Simulation summary

Li2CuPS4 (space group I-42m) was studied in DSH, where its theoretical band gap Eg equals 3.44 eV. AgSn2InTe4 (space group Imma) (Imma order with 62% unlike pairs) was studied in r²SCAN, where its V/N equals 29.7 Å³/atom. Within EAM (force field), Co2Cu4Al (space group C2/m) (-3% biaxial strain in the (001) plane) (remark: doubtful: it relaxed to a cell whose proportions differ from the given one's by over 8%) is found to have an energy difference ΔE with respect to the unstrained lattice of 13.34 meV/atom and a mean in-plane stress σ∥ (positive = tensile) of -6.090 GPa. Within LDA, Ag3AuSe2 (space group R32) is found to have a V/N of 20.5 Å³/atom. Measurements on Ag3AuSe2 (I4132) find a volume of 20.62 Å³/atom (diffraction). BaZnGe2O6 (space group R-3) was studied in rigid-ion Morse (force field), where its GH equals 41.92 GPa, its modulus of elasticity (Hill average) equals 109.3 GPa, its second-order elastic constant C11 equals 269.1 GPa, its second-order elastic constant C12 equals 90.40 GPa, its second-order elastic constant C13 equals 21.12 GPa and its second-order elastic constant C33 equals 120.6 GPa. Within TASK, CH4N2Se (space group Pmc21) is found to have a theoretical Eg (direct) of 4.001 eV. Hf4ZrSnN8 (space group Amm2) (-2.4% uniaxial strain along [010]) was studied in r²SCAN, where its longest Sn–neighbour distance in the first coordination sphere equals 2.334 Å and its mean ε_trans equals 0.400 %. W2CoPd4Cu (space group P4/mmm) was studied in SevenNet-0 (machine-learned potential), where its GH equals 66.63 GPa, its modulus of elasticity (Hill average) equals 182.0 GPa, its second-order elastic constant C11 equals 271.9 GPa, its second-order elastic constant C12 equals 231.7 GPa, its second-order elastic constant C13 equals 167.3 GPa and its second-order elastic constant C33 equals 352.3 GPa. Within r²SCAN, Pb2CdZnSe4 (space group Pmmm) is found to have a density of electronic states g(E) within roughly 0.2 eV on either side of the Fermi level of 0.165 states/eV per atom. Within TM, LiNi2Al (space group P4/mmm) is found to have a density of electronic states g(E) within roughly 0.2 eV on either side of the Fermi level of 0.425 states/eV per atom and an average Fermi velocity of 4.588 10⁵ m/s. Li3TaO4 (space group Pmn21) was studied in GGA-PBEsol, where its V/N equals 11.1 Å³/atom. In experiments on Li3TaO4 (C2/c), the volume is 9.39 Å³/atom (diffraction). Within TASK, Ge3SnS2Se2 (space group Pmm2) is found to have a theoretical Eg (direct) of 0.259 eV. P8TeSe11 (space group P1) was studied in r²SCAN+D3(BJ), where its effective mass of electrons equals 1.03 m_0. Ta4Pt5Pd (space group P4/mmm) (on the lattice of V4Pt5Pd) was studied in GGA-PBEsol, where its theoretical band gap Eg equals 0.00 eV. BiN2F5 (space group Immm) (on the lattice of SbN2F5) was studied in r²SCAN+D3(BJ), where its theoretical Eg (direct) equals 3.117 eV. Y3Hg4Al2 (space group C2/m) was studied in HSE, where its V/N equals 23.1 Å³/atom. VWMoPd (space group P4mm) (P4mm order with 29% unlike pairs) was studied in r²SCAN, where its density of electronic states g(E) within roughly 0.4 eV on either side of the Fermi level equals 0.660 states/eV per atom and its energy difference ΔE with respect to the I4mm ordered configuration equals -20.52 meV/atom. Within r²SCAN, PdB2SiO6 (space group R-3) is found to have an enthalpy of formation of -2.09 eV per atom. Ag2HgSnSTe3 (space group Cm) (-0.8% biaxial strain in the (010) plane) was studied in PET-OMat-S (machine-learned potential), where its energy difference ΔE with respect to the unstrained lattice equals 0.725 meV/atom and its mean in-plane stress σ∥ (positive = tensile) equals -0.452 GPa. Within r²SCAN+rVV10, Ga4BN4As (space group R3m) (at 2 GPa) is found to have a theoretical band gap Eg of 0.00 eV. ZnN6 (space group C2) was studied in HSE06+BSE, where its Eb (lowest direct exciton) equals 2.632 eV and its lowest dipole-allowed exciton energy equals 4.205 eV. ZrNbW (space group Imma) was studied in GGA-PBEsol, where its density of electronic states g(E) within roughly 0.2 eV on either side of the Fermi level equals 1.018 states/eV per atom. Within HSE, Fe7Ni (space group P2/m) (remark: doubtful: it includes the strain energy of another functional's geometry) is found to have an enthalpy of formation of 0.01 eV per atom. Within GGA-PBEsol, V5CoSi2 (space group P-4m2) (+1.2% uniaxial strain along [110]) is found to have a V/N of 12.2 Å³/atom. InGa2BSb4 (space group P-4m2) was studied in PET-OMat-S (machine-learned potential), where its V/N equals 28.2 Å³/atom. Within HSE, LuNiP2 (space group P4/nmm) is found to have a V/N of 15.6 Å³/atom. Within PET-OMat-S (machine-learned potential), Sc2Ni2Ge3 (space group Cmcm) (-1% biaxial strain in the (001) plane) is found to have a V/N of 15.8 Å³/atom. YScFe2CGe2 (space group Cm) was studied in PET-OMat-S (machine-learned potential), where its GH equals 64.95 GPa, its modulus of elasticity (Hill average) equals 164.7 GPa, its νH equals 0.268, its polycrystalline longitudinal elastic wave velocity vl equals 5.743 km/s, its transverse sound velocity vt of the polycrystalline aggregate equals 3.232 km/s and its Debye characteristic temperature from elastic data equals 430.6 K. Within HSE06+D3(BJ), SnTi3S8 (space group R-3m) is found to have a theoretical Eg (direct) of 0.534 eV. NaBaAgHfS4 (space group P-42c) was studied in PBEsol0, where its theoretical Eg (direct) equals 3.258 eV and its median optical transition energy E_med equals 7.454 eV. Within r²SCAN+D3(BJ), C7H13Cl2N (space group P212121) (at 1 GPa) is found to have a V/N of 8.6 Å³/atom. As measured, C7H13Cl2N (P212121) at ambient pressure has a volume of 9.96 Å³/atom (293 K, diffraction). TiWMn (space group I4mm) was studied in r²SCAN, where its density of electronic states g(E) within roughly 0.2 eV on either side of the Fermi level equals 0.391 states/eV per atom and its average Fermi velocity equals 5.570 10⁵ m/s.